tetragonal GeS2 (space group P4_2/nmc), gap: HSE06, wavelength: 589, thickness: 500 by r²SCAN with independent particles and HSE06's gap, at long wavelengths => n(0) (IPA) 2.34, long-wavelength birefringence in the independent-particle approximation 0.001 [measured: GeS2 (amorphous): refractive index 2.2 (at 589 nm)]
trigonal K2Lu3Zn6Ge4 (space group P-3m1) by DFT (r2SCAN) => average volume per atom 22.1 Å3/atom
BaIn2W2O8 (space group R-3m) by DFT (r2SCAN) (remark: or more) => electron effective mass in the heaviest direction 50 m₀
orthorhombic ScSeCl (space group Pmmn), temperature: 600, doping: 21 by r²SCAN's bands with HSE06's correction to the gap (with spin-orbit coupling) => calculated band gap with SOC (negative for band overlap) 2.17 eV
Lu2Al (space group P63/mmc) by r²SCAN+rVV10 => total magnetic moment per atom 0.00 μB per atom
tetragonal LiMgTcSi (space group P4/nmm) by DFT (r2SCAN) => heat of formation -0.20 eV/atom
orthorhombic CdVO3Cl (space group Pnma) by hybrid DFT (HSE06) => calculated E_g 4.04 eV
tetragonal CaHI (space group P4/nmm) by DFT (r2SCAN) => conduction-band density of states effective mass 0.85 m₀, minimum directional electron effective mass 0.45 m₀, electron effective mass in the heaviest direction 0.59 m₀, vertical energy gap from the conduction band edge to the next band up 0.00 eV, density of states effective mass of holes m_dh 1.11 m₀, lowest hole effective mass in any crystal direction 0.32 m₀
LiCaLaIr3 (space group R3m) by isotropic Eliashberg theory in PBEsol => T_c (isotropic Migdal–Eliashberg) 3.1 K
LiZr2Pb (space group F-43m) by DFT (r2SCAN) => average volume per atom 22.6 Å3/atom
trigonal Ba2CuSi2P (space group P3m1) by anisotropic Eliashberg theory in PBEsol => superconducting critical temperature T_c (anisotropic Migdal–Eliashberg) 0.6 K
orthorhombic Li4Y3Si4 (space group Immm) by DFT (r2SCAN) => density 3.35 g/cm3, energy relative to the most stable decomposition products 7 meV/atom, cohesive energy per atom 4.01 eV/atom, total density of states (TDOS) at E_F 0.23 per eV per atom
KCd2SbSe4 (space group C2) by r²SCAN+rVV10 => average volume per atom 27.8 Å3/atom
AgBiSe2 (space group I41/amd) by r²SCAN+rVV10 => total magnetic moment per atom 0.00 μB per atom
rhombohedral AcPaC2 (space group R-3m) by DFT (r2SCAN) => average volume per atom 19.3 Å3/atom
rhombohedral RbKTa2O6 (space group R3m) by DFT (r2SCAN) => average volume per atom 13.0 Å3/atom
rhombohedral PbGeO3 (space group R-3) by DFT (r2SCAN) => density 6.76 g/cm3, energy relative to the most stable decomposition products -19 meV/atom, cohesive energy per atom 4.69 eV/atom [measured: PbGeO3 (phase not stated): density 6.54 g/cm³ (single crystal)]
orthorhombic SrY2O4 (space group Pnma) by HSE06, of the electrons alone, at long wavelengths => refractive index n 1.916, birefringence δ 0.044
orthorhombic Li5S2Cl (space group Imm2) by DFT (r2SCAN) => average volume per atom 17.3 Å3/atom
Pt2GaAl3 (space group Pn-3m), (111) surface by PET-MAD, on structures that it relaxed and DFT didn't (remark: on (111), nearest to Al) => E_a(H2(g) dissociative adsorption, MLIP//MLIP) 0.56 eV, MLIP transition-state energy for H2 dissociation on MLIP-relaxed structures 0.56 eV
β-In2Se3 by rev-vdW-DF2 => average volume per atom 25.5 Å3/atom [measured: volume 27.85 Å³/atom (diffraction)]
hexagonal Y5Ir3 (space group P6_3/mcm) by r²SCAN+rVV10, from the Fermi surface => average plasma frequency 2.14 eV
triclinic Cd2B2O5 (space group P-1) by r²SCAN, averaged at 300 K => ⟨m_h*⟩ 5.01 m₀
tetragonal SrBeSiO4 (space group I-4) by r²SCAN+rVV10 => heat of formation -3.23 eV/atom